Simulation summary

In experiments on AlGa2N3 (alloy, P63mc), the band gap is 4.09 eV (film, photoluminescence peak). Calculations on AlGa2N3 [P3m1] (+1.6% (10-10) biaxial strain, out-of-plane dimension fixed) with HSE06@PBE yield a calculated smallest valence-to-conduction band gap at the same k-point of 3.362 eV.
In the lab, unstrained TiFeO3 (R-3) shows a volume of 10.53 Å³/atom (diffraction). Calculations on ilmenite TiFeO3 [R-3] (+2.4% biaxial strain in the (0001) plane) with MACE-MPA-0 (machine-learned potential) yield a volume per atom of 11.2 Å³/atom.
With PBEsol, we obtain for TiHfPb2O6 [R3m] (+1.5% (11-20) biaxial strain, out-of-plane dimension fixed) a hole effective mass (harmonic mean over directions) of 0.655 m0, an E_strained − E_unstrained of 4.974 meV/atom and a direction-averaged in-plane stress σip (positive for tension) of 4.265 GPa.
Calculations on V2TiWSe8 [C2/m] with PBE yield a magnetic moment of 0.29 Bohr magnetons per atom.